Computed values

As measured, unstrained UNi2Ge2 (I4/mmm) has a volume of 15.96 Å³/atom (diffraction). Calculations on UNi2Ge2 (I4/mmm) (+2% biaxial strain in the (100) plane) with GGA-PBEsol yield a volume per atom of 15.6 Å3/atom. Experiment gives C7H3ClN2O2 (P-1) at ambient pressure a volume of 12.91 Å³/atom (294 K, diffraction). Calculations on C7H3ClN2O2 (P-1) (at 4.5 GPa) with r2SCAN+D3(BJ) yield a volume per atom of 10.0 Å3/atom. With HSEsol, we obtain for Y4Pd2ZnGa (R-3m) a volume per atom of 21.6 Å3/atom. With GGA-PBEsol, we obtain for Ti4ZnRh (P4/nmm) (+1.5% uniaxial strain along [110]) a volume per atom of 15.3 Å3/atom. Calculations on Fe3Pt2PdNi6 (Pmm2) (at 7.5 GPa) with EAM (force field) yield a volume per atom of 11.3 Å3/atom. With r²SCAN, we obtain for IrLa₄O₇ (C2/m) (uniaxial [010] strain of -3%) a volume per atom of 15.4 Å3/atom. Calculations on Ga₅N₂PAs₂ (R3m) with r²SCAN yield a volume per atom of 17.5 Å3/atom. With EAM (force field), we obtain for TaMo15 (Pm-3m) (+1% biaxial strain in the (001) plane) a volume per atom of 15.9 Å3/atom.